Benchmark for wurtzite ZnO

Transverse speed of sound. Calculations give 2.56 km/s with revPBE+D3, 2.71 km/s with r²SCAN, 2.79 km/s with revPBE, 2.627 km/s with DFT-LDA, 2.65 km/s with PBE+D3, 2.705 km/s with PBEsol+D3, 2.597 km/s with rigid-ion Morse (force field), 2.879 km/s with HSE, 2.638 km/s with r²SCAN+rVV10, 2.829 km/s with PET-OMat-S (machine-learned potential), 2.654 km/s with GGA-PBEsol, 2.69 km/s with vdW-DF3-opt2, 2.744 km/s with GGA-PBE and 2.72 km/s with AM05. Experiment gives 2.833 km/s (wurtzite, single crystal, 293 K, Hill average from single-crystal constants, ultrasonic pulse), 2.95 km/s (zincite) and 2.945 km/s (300 K).

Grüneisen parameter at 300 K. Calculations give 0.74 with first-order quasi-harmonic phonons in HSE06 (with r²SCAN's k-mesh correction), 0.618 with PET-OMAD-S (machine-learned potential), 0.539 with GGA-PBEsol, 0.6 with r²SCAN and 0.65 with r²SCAN, quasi-harmonic to first order. In the lab it is 0.81 and 0.66 (298 K).

C44. Calculations give 36.82 GPa with GGA-PBE, 43.19 GPa with rigid-ion Morse (force field), 30.8 GPa with revTPSS, 35.03 GPa with optB86b-vdW, 36.4 GPa with r²SCAN+rVV10, 42.8 GPa with PBE0, 33.56 GPa with PET-OMAD-S (machine-learned potential), 36 GPa with GGA-PBEsol, 38.09 GPa with r²SCAN, 42.8 GPa with HSE, 40.4 GPa with LAK, 33.47 GPa with PBE+D3(BJ), 37.7 GPa with vdW-DF2 and 36.61 GPa with DFT-LDA. Measurements give 42.47 GPa (hexagonal, single crystal, 298 K), 42 GPa (wurtzite), 42.5 GPa (at room temperature, on a single crystal) and 44.1 GPa (zincite, single crystal, 298 K).

Volume. Calculations give 11.85 Å³/atom with r²SCAN, 11.92 Å³/atom with PBE0, 11.74 Å³/atom with r²SCANh, 11.44 Å³/atom with DFT-LDA, 12.02 Å³/atom with r²SCAN-L, 11.84 Å³/atom with AM05, 12.34 Å³/atom with PBE+U, 13.02 Å³/atom with vdW-DF2, 12.42 Å³/atom with SevenNet-l3i5 (machine-learned potential), 12.4 Å³/atom with GGA-PBE, 12.13 Å³/atom with PET-OMat-S+D3(BJ) (machine-learned potential), 12.26 Å³/atom with B3LYP, 11.65 Å³/atom with PBEsol+D3 and 11.94 Å³/atom with vdW-DF-cx. In the lab it is 11.90 Å³/atom (293 K, diffraction), 11.90 Å³/atom (298 K, diffraction) and 11.80 Å³/atom (diffraction).

C12. Calculations give 128.8 GPa with r²SCAN, 94.9 GPa with BLYP, 116.2 GPa with PBE+D4, 131 GPa with HSE06+D3, 136 GPa with r²SCAN0, 138 GPa with DFT-LDA, 129 GPa with PET-MAD-S 1.6 (machine-learned potential), 120.8 GPa with HSE, 93.8 GPa with RPBE, 107.4 GPa with GGA-PBE, 122 GPa with PBE0, 124.4 GPa with GGA-PBEsol, 131 GPa with MS2 and 134 GPa with HSEsol. In the lab it is 117.7 GPa (hexagonal), 118 GPa (wurtzite, single crystal), 121.1 GPa (zincite, single crystal, 298 K) and 120 GPa (zincite, single crystal, 298 K).

Density. Calculations give 5.445 g/cm³ with GGA-PBE, 5.75 g/cm³ with r²SCANh, 5.727 g/cm³ with GGA-PBEsol, 5.51 g/cm³ with B3LYP, 5.67 g/cm³ with PBE0, 5.77 g/cm³ with r²SCAN+rVV10, 5.72 g/cm³ with r²SCAN+U, 5.567 g/cm³ with rev-vdW-DF2, 5.907 g/cm³ with DFT-LDA, 5.84 g/cm³ with HSEsol, 5.599 g/cm³ with PBE+D3(BJ), 5.72 g/cm³ with r²SCAN and 5.66 g/cm³ with HSE. In the lab it is 5.67 g/cm³ (298 K), 5.68 g/cm³ (hexagonal (6mm), single crystal), 5.66 g/cm³ (hexagonal) and 5.606 g/cm³ (zincite).